Si5C3 (space group Cm) by r2SCAN meta-GGA → average volume per atom 13 Å^3/atom
Hg1 Se1 Te1 Zn1 (space group R3m, No. 160) by DFT-LDA → average volume per atom 27 Å^3/atom
ordered HgS0.5Se0.5 (space group R3m, No. 160) by DFT (PBEsol) (remark: doubtful) → average volume per atom 27 Å^3/atom
Si8 Ta1 W3 (space group P2/m, No. 10) by DFT (PBEsol) → average volume per atom 14 Å^3/atom
anatase TiO2 (space group I4_1/amd, No. 141), +3% (001) biaxial strain by GFN1-xTB (tight binding) → average volume per atom 10 Å^3/atom [measured: unstrained TiO2 (I41/amd): volume = 12.01 Å³/atom (diffraction)]
Pb2 S3 Te1 Zn2 (space group P3m1, No. 156) by DFT (PBE) → average volume per atom 29 Å^3/atom
ordered In0.5Ga0.5N (space group P-4m2, No. 115) by DFT (PBE) → average volume per atom 14 Å^3/atom
Ni6 Ta1 W1 (space group P-6m2, No. 187) by r2SCAN meta-GGA → average volume per atom 12 Å^3/atom
As1 Ga1 In1 Sb1 (space group P3m1, No. 156), -1.2% (0001) biaxial strain by DFT (PBE) → average volume per atom 29 Å^3/atom
Bi1 Sb3 Se1 Te5 (space group Cm, No. 8), -3% (001) biaxial strain by rev-vdW-DF2 (remark: doubtful: it relaxed to a cell whose proportions differ from the given one's by over 8%) → average volume per atom 31 Å^3/atom
NaCl-type AgI by PET-OMat-S (machine-learned potential) → average volume per atom 29 Å^3/atom [measured: AgI (P6mm): volume = 34.45 Å³/atom (diffraction)]
rock-salt PbTe (space group Fm-3m, No. 225) by DFT (PBE) → average volume per atom 35 Å^3/atom [measured: volume = 33.61 Å³/atom (298 K, diffraction)]
SnGe3 (space group P-3m1), -0.8% biaxial strain in the (0001) plane by GFN1-xTB (tight binding) → average volume per atom 26 Å^3/atom
zinc-blende Si0.5Ge0.5 (space group F-43m, No. 216) by r2SCAN meta-GGA → average volume per atom 21 Å^3/atom
C1 O2 (space group P3_121, No. 152), under an applied pressure of 4 GPa by DFT (PBEsol) → average volume per atom 7 Å^3/atom [measured: C1 O2 (Pa-3) at ambient pressure: volume = 14.82 Å³/atom (150 K, diffraction)]
Mn2 Sn1 V1 (space group Fm-3m, No. 225) by r2SCAN meta-GGA (remark: doubtful) → average volume per atom 16 Å^3/atom
InGa5PAs5 (space group Cm) by PBE+D3(BJ) → average volume per atom 24 Å^3/atom
Ge4 Sc1 Sn3 (space group Pm-3m, No. 221) by r2SCAN meta-GGA → average volume per atom 23 Å^3/atom
S2 Sn1 Zn1 (space group P-6m2, No. 187) by DFT-LDA → average volume per atom 26 Å^3/atom
C1 Ge1 Se4 (space group Cc, No. 9) by PET-OMAD-S (machine-learned potential) → average volume per atom 25 Å^3/atom
Hg1 S1 Se1 Zn1 (space group R3m, No. 160) by DFT-LDA → average volume per atom 23 Å^3/atom
As1 Br1 Ca1 Cd1 (space group P-6m2, No. 187) by DFT-LDA → average volume per atom 28 Å^3/atom
I1 Na1 (space group Fm-3m, No. 225) by r2SCAN meta-GGA → average volume per atom 33 Å^3/atom [measured: volume = 33.90 Å³/atom (diffraction)]
Pt3Cd3SnSb (space group Pm), +1% biaxial strain in the (100) plane by DFT (PBE) → average volume per atom 22 Å^3/atom